| Compound | Space group | experiment | Functional | Result |
|---|---|---|---|---|
| Sr3GeO | Pnma | volume 25.73 Å³/atom (diffraction) | CHGNet 0.3.0+D3(BJ) (machine-learned potential) | volume 26 Å^3/atom |
| monoclinic Hf2Te | C2/m | - | r²SCAN | average DOS within approximately ±0.4 eV of the Fermi level 0.667 states/eV per atom |